DFT results

compound  symmetry  method  V/N [A^3/atom]  expt.
V  Im-3m  PBEsol  13.0  volume = 13.88 Å³/atom (diffraction)
CaCd2P2  C2/m  PET-OMAD-S (machine-learned potential)  21.6  CaCd2P2 (P-3m1): volume = 22.28 Å³/atom (diffraction)
ZnAl2O4 spinel  -  LDA  9.2  volume = 9.46 Å³/atom (diffraction)
Zn2SeTe  P-4m2  Stillinger-Weber (force field)  25.6  -
bcc Ba  -  PBEsol  58.1  volume = 62.50 Å³/atom (5 K, diffraction)
GaBPSb  P3m1  rSCAN  19.3  -
Cu3 Sb1 Se4  P-43m, cubic  PBEsol  19.9  Cu3 Sb1 Se4 (I-42m): volume = 22.59 Å³/atom (diffraction)
Ag2 In1 Ti1  Fm-3m, cubic  PBEsol  17.5  -